r2SCAN+rVV10 run on RbFe2Cl2F5 in Cmcm, orthorhombic finished: bulk modulus = 31 GPa
r2SCAN+rVV10 run on rubidium silver palladium iodide (Rb2AgPdI6) in P2_1/c, monoclinic finished: volume = 36 Å³ per atom
DFT-PBE run on intermetallic LiIr in P-6m2, hexagonal finished: bulk modulus = 146 GPa
HSEsol run on CuGaGeS4 in I-4, tetragonal finished: theoretical least direct gap = 2.90 eV, density = 4.04 g/cm³, energy above competing phases = 5 meV/atom; vs measured: CuGaGeS4 (tetragonal): density = 3.88 g/cm³ (calculated from lattice parameters, X-ray)
DFT-r2SCAN run on Na5LiSbP in P-6m2, hexagonal finished: volume = 24 Å³ per atom
r2SCAN's bands with HSE06's correction to the gap (with spin-orbit coupling) run on intermetallic Sr2Sn in Fm-3m, cubic, temperature: 300, doping: 20 finished: theoretical band gap with spin-orbit coupling, negative for an overlap = 0.84 eV
r2SCAN+rVV10 run on BaSi3P2S4 in P1, triclinic finished: formation energy = -0.9 eV per atom
DFT-r2SCAN run on MgRu2P2 in I4/mmm finished: theoretical band gap = 0.0 eV
r2SCAN+D4 run on Y6Bi2Se5S7 in Pm, monoclinic finished: volume = 28 Å³ per atom
HSE06, on r2SCAN+rVV10's cells run on Cs5S2Cl in Pna2_1, orthorhombic finished: slope of the HSE06 band gap with pressure = 243 meV per GPa, HSE06 gap's slope with the logarithm of the volume = -3.00 eV
r2SCAN+U run on NaCrPO4 in P42/m finished: largest atomic moment = 3.00 μB, magnetisation = 0.00 T, lead of parallel spins over the best other order = -6.4 meV per magnetic atom
optB86b-vdW run on CdThSnBr8 in I-4 finished: formation energy = -1.2 eV per atom
DFT-PBE run on RbAlPCl7 in R3, rhombohedral finished: theoretical band gap = 4.4 eV
DFT-r2SCAN run on TlCuHfSe3 in Cmcm finished: theoretical band gap = 0.7 eV
r2SCAN+rVV10 run on Mn2SeS in Pmc2_1, orthorhombic finished: volume = 23 Å³ per atom
DFT-r2SCAN run on Fe2O(AsO4) in I41/amd finished: largest atomic moment = 3.70 μB, lead of parallel spins over the best other order = -66 meV per magnetic atom
DFT-r2SCAN run on Zr3Te2S2Br4 in P2/m, monoclinic finished: volume = 31 Å³ per atom
PBE0 run on cesium tungsten fluoride (CsWF7) in R3m, rhombohedral finished: formation energy = -2.9 eV per atom
r2SCAN+rVV10 run on Cs2S2 in Immm finished: volume = 41 Å³ per atom; vs measured: volume = 43.97 Å³/atom (diffraction)
r2SCAN+U+rVV10 run on CoO in P63/mmc finished: formation energy = -1.1 eV per atom; vs measured: CoO (Fm-3m): formation enthalpy = -237.9 kJ/mol
DFT-r2SCAN run on intermetallic Sr2Ir2Zn in Immm, orthorhombic finished: magnetic moment = 0.0 μB per atom
DFT-PBE run on bismuth oxide (Bi2O3) in Pccn, orthorhombic finished: magnetic moment = 0.0 μB per atom
r2SCAN0 run on ABW-type CsAlSiO4 finished: volume = 16 Å³ per atom; vs measured: volume = 16.22 Å³/atom (diffraction)
r2SCAN+rVV10 run on CsBe4AsP2 in P4/mmm, tetragonal finished: volume = 18 Å³ per atom
DFT-PBEsol run on titanium nickel phosphide (Ti2NiP2) in Pmn2_1, orthorhombic finished: formation energy = -1.2 eV per atom
HSE06+D3 run on Ni2SeBr2 in P-3m1, trigonal finished: magnetic moment = 0.0 μB per atom
DFT-r2SCAN run on Ba4Mo13O14N7 in R-3m, rhombohedral finished: largest atomic moment = 0.77 μB, magnetisation = 0.00 T, size of the spin polarisation at Fermi level = 0.0 %
DFT-r2SCAN run on strontium iridium niobium oxide (Sr2IrNbO6) in C2/m, monoclinic finished: formation energy = -2.6 eV per atom
G0W0 from r2SCAN run on sodium aluminum fluoride (Na3AlF6) in Fm-3m, cubic finished: least direct gap by G0W0 from r2SCAN = 11.49 eV, excess of the least direct gap over the band gap by G0W0 from r2SCAN = 0.00 eV
r2SCAN+rVV10 run on LiGeBr3 in R3c, rhombohedral finished: formation energy = -1.0 eV per atom
r2SCAN+U run on KNiCoF6 in P2/m finished: volume = 13 Å³ per atom
r2SCAN+U run on lanthanum chromium oxide (La2CrO4) in I4/m, tetragonal finished: density = 5.55 g/cm³, energy above competing phases = 155 meV/atom